Computed values

When Mg2Zn2S2SeTe (Pm) (2 + 2 superlattice) is calculated with AM05, the formation energy is -0.84 eV per atom.

We ran PBEsol on Co2GaMo (I4/mmm) and found that its formation energy is -0.12 eV per atom.

When CdSb2Sr (P4/nmm) is calculated with HSE06, the formation energy is -0.65 eV per atom.

When BaSrCa2Ag2 (Amm2) (1 + 1 superlattice) is calculated with optPBE-vdW (remark: doubtful: it includes the strain energy of another functional's geometry), the formation energy is -0.21 eV per atom.

When Y8ON (P-1) (2 + 2 superlattice) is calculated with SevenNet-0 (machine-learned potential), the formation energy is -0.89 eV per atom.

When HfZrTi2Te8 (P21/m) (2 + 2 superlattice) is calculated with HSE06+D3(BJ) (remark: doubtful: it includes the strain energy of another functional's geometry), the formation energy is -0.88 eV per atom.

We ran PET-OMat-S (machine-learned potential) on AuCdY (P4/mmm) and found that its formation energy is -0.57 eV per atom.

We ran LDA on ReTe4W (P-6m2) (1 + 1 superlattice) (remark: doubtful: it includes the strain energy of another functional's geometry) and found that its formation energy is 0.06 eV per atom.

We ran rMS-RPBEl on PdPbSe (Pca21) (remark: doubtful: it includes the strain energy of another functional's geometry) and found that its formation energy is -0.30 eV per atom.

When C15 LaOs2 (Fd-3m) is calculated with PET-MAD-S 1.6 (machine-learned potential), the formation energy is -0.02 eV per atom.

We ran PBEsol on B2 HgNd and found that its formation energy is -0.56 eV per atom.

When NiRhSb2Sr (P4/nmm) is calculated with WC (remark: doubtful: it includes the strain energy of another functional's geometry), the formation energy is -0.65 eV per atom.

We ran r2SCAN on Co8IrRh (P2/m) (1 + 1 superlattice) (remark: doubtful: it includes the strain energy of another functional's geometry) and found that its formation energy is 0.03 eV per atom.

When CHfNZr (P-6m2) (2 + 2 superlattice) is calculated with r2SCAN, the formation energy is -1.55 eV per atom.

We ran RPA@PBEsol on Au2V (Immm) (remark: doubtful: it includes the strain energy of another functional's geometry) and found that its formation energy is -0.07 eV per atom.

We ran SOGGA on C15 ZrMn2 (Fd-3m) (remark: doubtful: it includes the strain energy of another functional's geometry) and found that its formation energy is -0.23 eV per atom. As measured, ZrMn2 (P63/mmc) has a formation enthalpy of -66.6 kJ/mol (high-temperature drop calorimetry).